Simulation summary

When Ta<sub>6</sub>CN<sub>5</sub> (Amm2, orthorhombic) is calculated with RPBE, the average DOS within approximately ±0.4 eV of the Fermi level is 0.129 states/eV per atom.

When Si substituting for Al (site 1 of 2) in AlF3 (Cmcm) (1 in 6) is calculated with DFT (LDA) (remark: doubtful: it includes the strain energy of another functional's geometry), the substitution energy is 5.96 eV.

We ran MS2 on Pd<sub>5</sub>AuAl<sub>9</sub> (P31m, trigonal) (dopants far apart) (remark: doubtful: it includes the strain energy of another functional's geometry) and found that its pair interaction energy (negative = attractive) is 0.064 eV.

When In3P2As (Imm2) is calculated with DFT-PBE, the atomic volume is 27.3 Å³/atom.

When ordered PdGe<sub>0.5</sub>Si<sub>0.5</sub> (Pmc2<sub>1</sub>, orthorhombic) is calculated with PET-OMAD-S (machine-learned potential), the G<sub>VRH</sub> is 52.24 GPa and the VRH-averaged elastic modulus E is 140.1 GPa.

We ran PBE+D3(BJ) on an O<sub>i</sub><sup>×</sup> center in SeS (P2, monoclinic) (24-atom cell, Se-rich growth conditions) and found that its defect formation energy is -0.65 eV.

When the (100) surface of Ga<sub>5</sub>P<sub>2</sub>As<sub>2</sub>Sb (I-4m2, tetragonal) (film thickness 6.0 Å) is calculated with DFT-PBE (remark: doubtful: it includes the strain energy of another functional's geometry), the surface energy is 0.60 J/m2.

We ran RPBE on TiCo (P4/mmm, tetragonal) and found that its calculated bandgap energy is 0.00 eV. As measured, TiCo (Pm-3m) has a band gap of 0 eV (a metal, no gap).

When SrCaTiSnO6 (Pmmm) is calculated with DFT-r2SCAN (remark: doubtful: the cell and its end members may not have kept one structure), the mixing energy relative to Sr<sub>2</sub>TiSnO<sub>6</sub> and Ca<sub>2</sub>TiSnO<sub>6</sub> in the P4/mmm structure is 1.165 meV per atom.

When Cu substituting for Mn in a sheet of MnGa2S4 (1 in 4) is calculated with DFT-PBE (remark: doubtful), the work function Φ is 5.79 eV.

We ran DFT-PBE on a Sc<sub>In</sub><sup>×</sup> center in YScInN<sub>3</sub> (P3m1, trigonal) (24-atom cell, chemical potentials of the pure elements) and found that its defect formation energy is -4.19 eV.

When TaNbO5 (Pmm2) is calculated with DFT-PBE, the lattice constant a is 3.849 Å, the b lattice parameter is 7.392 Å and the lattice parameter c is 6.245 Å.

When the (11-20) surface of wurtzite GaSb (P63mc) (8.5 Å film) is calculated with DFT (LDA), the IP is 4.96 eV. Experiment gives GaSb (F-43m) an ionisation energy of 4.76 eV.

We ran HSE06@PBE on the (11-20) surface of high-pressure rhombohedral KO<sub>3</sub>Cl (film thickness 5.7 Å) and found that its calculated bandgap energy is 6.83 eV. As measured, bulk KO3Cl (P21/m) has a band gap of 8.0 eV (reflection and photoemission yield spectra).

We ran DFT-PBEsol on a Ga<sub>Cu</sub> center (next to 4 Al, 4 Cu and 4 Pd) in FePd<sub>3</sub>Cu<sub>3</sub>Al (P-4m2, tetragonal) (with 8.33% gallium) and found that its lattice constant a is 3.716 Å, its lattice parameter c is 7.572 Å, its avg. dopant–NN distance (12 neighbors) is 2.648 Å and its relative variation of the volume per atom is 0.847 %.

We ran PET-OMat-S (machine-learned potential) on ordered RhGe<sub>0.5</sub>Si<sub>0.5</sub> (Pmn2<sub>1</sub>, orthorhombic) and found that its bulk modulus B is 172 GPa.